First-principles data

SnSeTe, atomically thin sheet by DFT-PBE (remark: doubtful) → work function φ 5.03 eV
TaNb2CO2 (Cm), +1.5% [010] uniaxial strain by DFT-PBE → DOS near E_F (about ±0.2 eV) 0.523 states/eV per atom, elastic strain energy 2.435 meV per atom, uniaxial stress σ (positive in tension) 4.776 GPa
Re3Fe3Ni2 (Amm2), in the Re3Fe3Pt2 lattice by DFT-PBE → DOS near E_F (about ±0.2 eV) 1.075 states/eV per atom, spin polarization around the Fermi energy -3.87 %, maximum spin magnetic moment on a single atom 2.320 μ_B
Zr2Ta3N5 (I4/mmm) by PET-OMat-S (machine-learned potential) (remark: without LO-TO splitting) → maximum zone-center phonon frequency (no LO-TO splitting) 566 cm-1
AuCuSn2 (C2/m), -1% [001] uniaxial strain by DFT-PBEsol → DOS near E_F (about ±0.4 eV) 0.366 states/eV per atom
Li2ZnOSe (P4/mmm), +2.4% uniaxial strain along [100], other dimensions held by PBE0 (remark: doubtful: the step to a band edge, which was taken from another method's bands, may not hold here) → theoretical band gap 1.81 eV
W3MoGeSi7 (I4mm) by SevenNet-0 (machine-learned potential) → E_form -0.39 eV atom⁻¹
SnGeSi6 (Pm), +0.75% uniaxial strain along [010] by DFT-PBEsol → volume 22.0 Å³ per atom
Fe2CoNi (P4/mmm), -0.75% biaxial strain in the (001) plane by DFT-PBE → net magnetic moment μ 1.98 μ_B/atom
Cd3H4O5 (P-3m1) by MACE-MPA-0+D3(BJ) (machine-learned potential) → volume 10.9 Å³ per atom
Lu2MnGa8 (P4/mmm) by DFT-PBE → lattice parameter along the a axis 4.242 Å, length of lattice vector c 11.08 Å
fcc Co by DFT-PBEsol → volume 10.4 Å³ per atom; vs experimental value: volume = 11.17 Å³/atom (diffraction)
TiTaSiGe (Pmmm) by PET-OMAD-S (machine-learned potential) → E_form -0.39 eV atom⁻¹
Ag2InAl3 (Fmm2) by MACE-MPA-0 (machine-learned potential) → E_form 0.06 eV atom⁻¹
Al2AsN (F-43m) by PET-OMAD-S (machine-learned potential) → E_form -0.53 eV atom⁻¹
Sr2Mn3O5 (C2/m) by PBE+U → volume 14.2 Å³ per atom
Hf8Al4CN3 (P-3m1) by DFT-PBEsol → DOS near E_F (about ±0.4 eV) 0.335 states/eV per atom
CdZnIn4O8 (F-43m), +0.75% [001] uniaxial strain by DFT-PBEsol (remark: doubtful) → directionally averaged hole effective mass (harmonic mean) 2.646 m_e
Sc3InGaN5 (Cm), under biaxial strain of +2.4% in the (001) plane, other dimensions fixed by DFT-PBEsol → mean nearest-neighbor separation 2.208 Å, minimum distance from Sc to its nearest neighbors 2.192 Å, d_max from Sc to its first coordination shell 2.322 Å
antifluorite Na2S by PBE+D4 → volume 23.0 Å³ per atom; vs experimental value: volume = 23.39 Å³/atom (diffraction)
KAg2AsO4 (I-42m) by vdW-DF-C09 → theoretical minimum vertical band gap 0.974 eV
Cu (Fm-3m) by WC → volume 11.4 Å³ per atom; vs experimental value: volume = 11.81 Å³/atom (diffraction)
HfTa4C5 (R-3m) by DFT (LDA) → DOS near E_F (about ±0.2 eV) 0.271 states/eV per atom
Pr2CuS4 (I4/mmm) by DFT-PBEsol → net magnetic moment μ 0.54 μ_B/atom